Simulation summary

At the SevenNet-0 (machine-learned potential) level, tetragonal MgNb₂O₆ (magnesium metaniobate) (P4̄2₁m) (remark: without LO-TO splitting) shows a maximum zone-center phonon frequency (no LO-TO splitting) of 830 cm⁻¹. Experimentally, MgNb2O6 (Pbcn) has a highest zone-centre phonon of 906.8 cm⁻¹ (powder, doped, Raman).

At the LDA level, rutile tin(IV) oxide (remark: doubtful) shows an average ε∞ of 4.468 and an orientationally averaged refractive index in the long-wavelength limit of 2.114. Experiment gives it an electronic permittivity of 4.1 (approximate value) and a refractive index of 2 (mean index).

At the PBE level, Hf3Ge2 (P63/mmc) shows a mean density of states in a window of roughly ±0.2 eV centred on EF of 0.701 states/eV per atom.

At the PBE level, monoclinic PdCoSi₂ (P2₁) (+1.6% (001) biaxial strain, out-of-plane dimension fixed) shows an average distance from each atom to its closest neighbor of 2.407 Å, a minimum distance from Co to its nearest neighbors of 2.374 Å and a maximum first-shell bond length around cobalt of 2.938 Å.

According to PET-MAD-S 1.6 (machine-learned potential), orthorhombic Si₅C₃Ge₂ (Imm2) (remark: without LO-TO splitting) has a maximum zone-center phonon frequency (no LO-TO splitting) of 888 cm⁻¹.

According to revPBE, rock-salt CoO (Fm-3m) (remark: not the ground state) has a mean density of states in a window of roughly ±0.2 eV centred on EF of 1.913 states/eV per atom, a mean Fermi speed of 0.990 10⁵ m/s, a spin polarization near EF of -83.85 % and a maximum local spin moment of 2.643 Bohr magnetons. Measurements on it find an ordered moment of 3.7 μB (rock salt, for Co).

At the r²SCANh level, KY2CuS4 (Cmcm) shows a calculated bandgap of 1.77 eV.

At the PBEsol level, orthorhombic PdSeS (Pca2₁) ([010]–[001] shear strain: +3.38%) shows a strain energy of 0.410 meV per atom and a stress in shear of 0.197 GPa.